Cd2MgS2Te (#8) | PBE0-1/3 | calculated energy band gap: 3.23 eV
Ga4Sc3Ge2 (#189), (10-10) surface plane, slab thickness = 5.9 Å | r²SCAN | average DOS within approximately ±0.2 eV of the Fermi level: 0.462 states/eV per atom
AuCsTe (#51), (001) surface plane, slab thickness = 21.8 Å | PBEsol | electron affinity (EA): 2.43 eV
CdMn3Ge2 (#191) | PBEsol+DMFT | highest long-lived on-site d-electron moment in the paramagnetic (PM) phase: 2.865 μB | maximum equal-time d-shell moment: 3.153 μB
AgMnInTe3 (P1), neutral Te interstitial, 36-atom cell | PBEsol | net spin magnetic moment per cell: 0.000 μB | largest atomic spin magnetic moment: 4.142 μB
GaNb3C2 (#194) | BEEF-vdW | average DOS within approximately ±0.4 eV of the Fermi level: 0.315 states/eV per atom
Ag4La3Ba (#123) | r2SCAN+SOC | average DOS within approximately ±0.4 eV of the Fermi level: 0.884 states/eV per atom
tetragonal Heusler SnRh2Fe, (100) surface plane, slab thickness = 8.2 Å | PBEsol | net magnetic moment μ: 0.94 μB/atom
OsOCl2 (Immm), sheet, 1 layer | r²SCAN | average DOS within approximately ±0.2 eV of the Fermi level: 0.215 states/eV per atom
OsCoF6 (#148), (11-20) surface plane, slab thickness = 5.2 Å | r²SCAN | average nearest-neighbor distance ⟨dNN⟩: 1.873 Å | height difference between the highest and lowest nuclei in the film: 5.142 Å | minimum nearest-neighbour distance: 1.806 Å
LaIrSn3 (I4mm), (100) surface, 4.8 Å film | HSE06 (remark: doubtful: it includes the strain energy of another functional's geometry) | surface energy per unit area: 0.87 J m⁻²
Rh3W (#221), (311) surface plane, slab thickness = 10.4 Å | r²SCAN | average nearest-neighbor distance ⟨dNN⟩: 2.553 Å | height difference between the highest and lowest nuclei in the film: 9.158 Å | minimum nearest-neighbour distance: 2.404 Å
Ga2Co3Ge2 (#71) | r²SCAN | lattice constant a: 3.888 Å | b lattice parameter: 4.030 Å | lattice parameter c: 11.50 Å | ρ_calc: 8.504 g/cc | average nearest-neighbor distance ⟨dNN⟩: 2.380 Å | minimum nearest-neighbour distance: 2.357 Å
VZrS4 (#7), (010) surface plane, slab thickness = 6.0 Å | HSE06 | net magnetic moment μ: 0.17 μB/atom
GaIn5Sb6 (#5), (100) surface plane, slab thickness = 20.5 Å | HSE06 | calculated Eg (direct): 0.812 eV
dipotassium disulfide (#189), Se_S (site 1 of 2), 1 in every 18 substituted | WC (remark: doubtful: it includes the strain energy of another functional's geometry) | substitution energy E_sub: 0.12 eV
Nb2CSb (#166), (11-20) surface plane, slab thickness = 9.8 Å | r²SCAN | average nearest-neighbor distance ⟨dNN⟩: 2.355 Å | height difference between the highest and lowest nuclei in the film: 8.758 Å | minimum nearest-neighbour distance: 2.109 Å
Mg5In2Ga (C2/m), neutral Mg interstitial, 32-atom cell | LDA | average DOS within approximately ±0.4 eV of the Fermi level: 0.344 states/eV per atom
dinickel silicide (#129), (100) surface plane, slab thickness = 11.9 Å | MS1 | work function φ: 4.71 eV; vs experiment: Ni2Si (Pnma): work function = 4.94 eV
MoZr2Si2 (#127) | r²SCAN | ρ_calc: 6.491 g/cc | average nearest-neighbor distance ⟨dNN⟩: 2.564 Å | lattice constant a: 6.713 Å | lattice parameter c: 3.799 Å | average distance d_avg from Zr to the 6 nearest atoms: 2.755 Å
Ga4AlIn3As6Sb2 (Cm) | PET-MAD-S 1.6 (machine-learned potential) | formation enthalpy: -0.35 eV/atom
PtLa4SeS2 (#10), I_Se, 1 in every 4 substituted | HSE06 | substitution energy E_sub: 2.07 eV
Cu2GeO3 (#9) | MACE-MPA-0 (machine-learned potential) (remark: without LO-TO splitting) | highest phonon wavenumber at q = 0 (without LO–TO splitting): 700 1/cm
Li3BiO4 (P2/c) | HSE06@PBE (remark: doubtful) | calculated largest Eg near the Fermi energy: 3.129 eV
FeSi-type RuSi (P213) | PBEsol+DMFT | highest long-lived on-site d-electron moment in the paramagnetic (PM) phase: 0.044 μB | maximum equal-time d-shell moment: 1.423 μB
GaCoFeV (#216), neutral v_Co, 32-atom simulation cell | PBEsol | average DOS within approximately ±0.4 eV of the Fermi level: 0.805 states/eV per atom | spin polarization ratio near the Fermi energy: 30.67 % | net spin magnetic moment per cell: 4.906 μB | largest atomic spin magnetic moment: 0.659 μB
CoFe3Ti12 (#12) | optPBE-vdW | average DOS within approximately ±0.4 eV of the Fermi level: 1.142 states/eV per atom
Sn3Ge2Se10 (#164), Ga_Sn (site 2 of 2), 1 in every 9 substituted | LDA | average DOS within approximately ±0.4 eV of the Fermi level: 0.403 states/eV per atom
Pb2CN2Cl2 (#12) | HSE06 | calculated energy band gap: 3.25 eV
MgSrGe3 (#63), (001) surface plane, slab thickness = 8.1 Å | r2SCAN+rVV10 | average DOS within approximately ±0.2 eV of the Fermi level: 0.413 states/eV per atom
NbW4Mo (Cmm2), (100) surface, 9.5 Å film | HSE06 | calculated energy band gap: 0.00 eV
In5P2As3 (#5) | DD-RSH-CAM | calculated largest Eg near the Fermi energy: 0.684 eV | calculated E_gap (HOMO-LUMO): 0.684 eV; vs experiment: In5P2As3 (alloy, F-43m): band gap = 0.79 eV (film, 77 K, photoluminescence)